compound, symmetry, system, method, remark, calculated band gap [eV], measured
orthorhombic Ga1 In1 P2, "Pmn21, No. 31", -1.5% (001) biaxial strain, HSE06@PBE, -, 1.60, unstrained Ga1 In1 P2 (phase not stated): band gap = 1.86 eV (lattice-matched to GaAs; varies with ordering)
trigonal Mo3 S4 Se4 W1, "P3m1, No. 156", -, GFN1-xTB (tight binding), doubtful: it relaxed to a cell whose proportions differ from the given one's by over 8%, 0.43, -
InGaAlP3, P3m1, -, GW (G0W0@PBE), -, 1.85, -
wurtzite gallium(III) antimonide, "P63mc, No. 186", -, B3LYP, -, 1.16, "GaSb (P63mc): band gap = 0.84 eV (nanostructure, monochromated valence EELS onset)"
Ga2 Se1 Te1, -, "freestanding sheet, in-plane strain: +2%, biaxial", DFT-PBEsol, -, 1.27, -
monoclinic Al1 In3 Sb4, "Cm, No. 8", "Cm ordering, 42% unlike pairs", PBE0, "doubtful: the k-mesh, or the interpolation on it, may be too coarse", 1.20, -
Ge1 Pb3 S1 Se2 Te1, -, "freestanding sheet, -0.75% uniaxial strain along the shortest lattice vector", DFT-PBE, -, 1.08, -
LaVMo2, P2/m, on the lattice of HfVMo2, DFT-PBEsol, -, 0.00, -
tetragonal La1 Ni2 Se6 Y1, "P4/mmm, No. 123", -, DFT (LDA), -, 0.00, -
Sn3GeTe4, R3m, -2.4% uniaxial strain along [11-20], DFT-PBEsol, doubtful: the gap is so narrow that the bands may be crossed or inverted, 0.09, -
In2AlP2As, P3m1, -3% biaxial strain in the (0001) plane, DFT (r2SCAN), -, 1.35, -
orthorhombic F4 Mg1 Zn1, "Cmmm, No. 65", -, PBE+D4, -, 4.73, -
tetragonal Nb1 P1 S4, "I-4, No. 82", -2% (001) biaxial strain, DFT-PBE, -, 0.00, -
monoclinic hafnium titanate, "Cm, No. 8", +3% (010) biaxial strain, DFT (LDA), -, 2.95, "HfTiO4 (orthorhombic, Pbcn): optical gap = 3.42 eV (film, annealed, indirect allowed transition, XPS Hf:Ti 0.38:0.62, optical absorption)"
Ba2PdO3, Immm, +3% biaxial strain in the (001) plane, TPSS, doubtful: the gap is so narrow that the bands may be crossed or inverted, 0.02, -
trigonal Hf1 S6 Sn1 Zr1, "P3m1, No. 156", -2% (0001) biaxial strain, GLLB-SC, -, 1.64, -
thortveitite (scandium pyrosilicate), -, -, DFT (r2SCAN), -, 4.87, -
In2AlAs2Sb, Imm2, -, WC, doubtful: the gap is so narrow that the bands may be crossed or inverted, 0.07, -
cubic Pt1 Zn1, "P213, No. 198", -, DFT-PBEsol, -, 0.00, -
orthorhombic H2 K1 O2 Tl1, "Amm2, No. 38", 6 GPa, PBE+D3(BJ), -, 2.00, -
monoclinic Al1 Ga1 O6 Sc2, "Cm, No. 8", uniaxial strain ∥ [010]: -1%, r2SCAN+D3(BJ)-ATM, -, 3.45, -
monoclinic In1 La1 O2 Se1, "P2/m, No. 10", 10 GPa, PBEsol0, "doubtful: the step to a band edge, which was taken from another method's bands, may not hold here", 0.00, -
hexagonal Al2 O5 Zn2, "P63/mmc, No. 194", -, hybrid DFT (HSE06), -, 3.88, -
cubic barium fluorohydride, "F-43m, No. 216", -, GW (G0W0@PBE), -, 6.31, -
Hf2 S6 Zr1, -, "freestanding sheet, in-plane strain: -1%, biaxial", DFT-PBE, -, 1.00, -
tetragonal Mg1 O6 Sn5, "P4mm, No. 99", -, SCAN, -, 0.56, -
orthorhombic Pb1 Si1 Sn2, "Pmm2, No. 25", -0.75% (001) biaxial strain, LDA (VWN), -, 0.00, -
trigonal Ga1 In1 Lu2 O6, "P-3m1, No. 164", keeping the Sc2InGaO6 lattice, hybrid DFT (HSE06), -, 3.49, -
AgTaO3, Pm-3m, -, DFT (r2SCAN), -, 2.33, -
hexagonal scandium(III) nitride, "P63/mmc, No. 194", -, GW (G0W0@PBE), -, 1.59, "ScN (rock salt, Fm-3m): band gap = 1.2 eV (ARPES)"
tetragonal O2 Pb1 Sn1, "P4mm, No. 99", "+1.5% strain along [110], no Poisson relaxation", HSE06@PBE, -, 1.35, -
tetragonal Hf1 O5 W1, "I4mm, No. 107", -, DFT-PBEsol, -, 1.50, -